Calculated properties

According to r²SCAN, Cd2Zn3S2Te3 (No. 160) (+2.4% biaxial strain in the (0001) plane, other dimensions held) has an elastic strain energy of 11.08 meV atom⁻¹ and an average in-plane normal stress (+ tensile, − compressive) of 2.563 GPa. At the r²SCAN level, Ti2MoAl (No. 225) shows a ΔHf of -0.4 eV per atom. At the PET-OMat-S (machine-learned potential) level, W2Al (No. 140) shows a single-crystal elastic constant C44 of 114.4 GPa, a νH of 0.316, a longitudinal sound speed in the polycrystalline material of 4.932 km/s, a S-wave velocity of the polycrystalline material of 2.556 km/s and a Debye characteristic temperature from elastic data of 341.1 K. At the LDA level, NaSe (C2/m) shows an average volume per atom of 23 A^3/atom. At the HSE06 level, KNaCdSe2 (No. 119) (on the lattice of KNaCdTe2) shows a theoretical lowest direct bandgap of 1.836 eV. According to HSE06, RuPt2AuAl2 (No. 115) has a theoretical electronic band gap of 0.0 eV. At the B1WC level, ordered WS1.5Te0.5 (No. 156) (+2% uniaxial strain along [11-20]) shows a theoretical electronic band gap of 0.9 eV. At the HSE06 level, Fr2RbBiH2F4 (No. 139) shows an average volume per atom of 24 A^3/atom. At the PET-MAD-S 1.6+D3(BJ) (machine-learned potential) level, HfO2 (P42/nmc) (-2.4% biaxial strain in the (100) plane) shows an average volume per atom of 11 A^3/atom. In experiments on unstrained HfO2 (P21/c), the volume is 11.53 Å³/atom (diffraction). At the r²SCAN level, RbO2Cl (Cmcm) (+5.4% shear strain between [001] and [100]) shows a lowest zone-centre optic mode frequency (negative when imaginary) of 21.69 1/cm, an orientationally averaged electronic relative permittivity εr,∞ of 2.456 and a directionally averaged long-wavelength refractive index of 1.567. At the rVV10 level, KH2I (No. 11) shows a ΔHf of -0.9 eV per atom. At the HSE06 level, pyrite-type MgSe2 (remark: doubtful: it includes the strain energy of another functional's geometry) shows an energy relative to the Pnnm phase of -37.74 meV atom⁻¹. At the HSEsol level, Ti2Sn (No. 189) shows a theoretical electronic band gap of 0.0 eV. According to PBEsol+DMFT, NbSi (No. 62) has a maximum dynamically screened moment of a d shell in the paramagnetic state of 0.094 μB, a largest unscreened (instantaneous) d-shell local moment of 1.724 μB and a quasiparticle mass renormalization of 1.093. According to r²SCAN, AgInTe2O8 (No. 12) (+3% biaxial strain in the (001) plane) (remark: doubtful: it relaxed to a cell whose proportions differ from the given one's by over 8%) has a theoretical electronic band gap of 0.3 eV. At the B1WC level, Ge2S3Se (Pm) (+1% biaxial strain in the (100) plane) shows a theoretical lowest direct bandgap of 1.235 eV.